{"formula": "SiSn", "sg": "P-6m2", "case": "+1% biaxial strain in the (0001) plane", "xc": "PBEsol", "remark": "without LO-TO splitting", "highest zone-center phonon frequency [cm⁻¹]": 431}
{"formula": "FrCsTiCl6", "sg": "F-43m", "xc": "PET-MAD-S 1.6 (machine-learned potential)", "lowest optical phonon at the zone centre (negative if imaginary) [cm⁻¹]": 53.24}
{"formula": "Sn6SiO8", "sg": "F-43m", "xc": "r²SCAN", "median energy of the optical transitions [eV]": 5.313}
{"formula": "Ac2YTl3Te6", "sg": "C2/m", "case": "+2% biaxial strain in the (010) plane", "xc": "HSE06", "volume [Å³ per atom]": 39.8}
{"formula": "GaAl4N5", "sg": "I-4", "case": "at 10 GPa", "xc": "PBEsol", "volume [Å³ per atom]": 10.2}
{"formula": "ZrSSe", "sg": "P21/m", "case": "+1.5% biaxial strain in the (100) plane", "xc": "PET-OMAD-S+D3(BJ) (machine-learned potential)", "lowest optical phonon at the zone centre (negative if imaginary) [cm⁻¹]": 81.77}
{"formula": "AgAlSiSe4", "sg": "I-4", "case": "+2% uniaxial strain along [001], other dimensions held", "xc": "PBEsol+D3(BJ)", "computed smallest direct gap [eV]": 2.029}
{"formula": "CuAg3In2", "sg": "P1", "xc": "r²SCAN+rVV10", "computed band gap [eV]": 0.00}
{"formula": "GaAlPSb", "sg": "P2221", "xc": "PBEsol+D3(BJ)+SOC", "transverse speed of sound in a polycrystal [km/s]": 2.922, "elastic Debye temperature [K]": 337.9}
{"formula": "Nb5Pd", "sg": "Cmmm", "case": "+1% biaxial strain in the (010) plane", "xc": "PET-OMat-S (machine-learned potential)", "remark": "without LO-TO splitting", "highest zone-center phonon frequency [cm⁻¹]": 221}
{"formula": "K2VBr3F", "sg": "Immm", "xc": "PET-OMat-S (machine-learned potential)", "remark": "not the ground state", "shear modulus (Hill average) [GPa]": 12.31, "Young's modulus (Hill average) [GPa]": 31.49, "Poisson's ratio (Hill average)": 0.279, "longitudinal speed of sound in a polycrystal [km/s]": 3.509, "transverse speed of sound in a polycrystal [km/s]": 1.942, "elastic Debye temperature [K]": 211.6}
{"formula": "PbCdSnS3", "sg": "P3m1", "xc": "r²SCAN", "remark": "doubtful: it includes the strain energy of another functional's geometry", "formation energy [eV per atom]": -0.59}
{"formula": "YCo2BSi", "sg": "I4mm", "xc": "LDA", "computed band gap [eV]": 0.00}
{"formula": "NbTiS4", "sg": "P-1", "xc": "HSE06+D3(BJ)", "volume [Å³ per atom]": 17.7}
{"formula": "fluorite-type LuH2", "case": "+4.5% shear strain between [001] and [110]", "xc": "PBEsol", "resistivity at 300 K [μΩ cm]": 11.8, "measured": "unstrained LuH2 (cubic fluorite, Fm-3m): resistivity 9.3 μΩ cm (295 K, four-probe resistivity)"}
{"formula": "CaIrSn", "sg": "P4/nmm", "case": "at 1.5 GPa", "xc": "PBEsol", "density of states within about 0.2 eV of the Fermi level [states/eV per atom]": 0.479}
{"formula": "downeyite (SeO2)", "case": "-3% biaxial strain in the (001) plane, other dimensions held", "xc": "HSE06+D3(BJ)", "computed band gap [eV]": 5.12}
{"formula": "PdSi2", "sg": "I4/mcm", "xc": "WC", "density of states within about 0.2 eV of the Fermi level [states/eV per atom]": 0.371}
{"formula": "YTiPtPd", "sg": "F-43m", "xc": "HSE06", "formation energy [eV per atom]": -0.81}
{"formula": "MgCd2Hg2Te5", "sg": "R3m", "case": "+1% biaxial strain in the (0001) plane", "xc": "LDA", "remark": "doubtful: the gap is so narrow that the bands may be crossed or inverted", "computed band gap [eV]": 0.09}
{"formula": "wolframite-type NiMoO4", "case": "+2% biaxial strain in the (010) plane", "xc": "r²SCAN", "remark": "not the ground state", "largest spin moment on one atom [μB]": 1.659, "energy relative to the unstrained cell [meV/atom]": 7.324, "mean in-plane stress, positive in tension [GPa]": 5.477, "measured": "unstrained NiMoO4 (C2/m): ordered moment 1.45 μB (for Ni, 1.5 K, neutron powder diffraction)"}
{"formula": "KSeO2Cl", "sg": "P21/m", "xc": "r²SCAN", "formation energy [eV per atom]": -1.29}
{"formula": "Ba2SrMg2Sb4", "sg": "C2/m", "xc": "r²SCAN", "volume [Å³ per atom]": 34.3}
{"formula": "SrFI", "sg": "P4/nmm", "xc": "r²SCAN", "computed band gap [eV]": 5.13}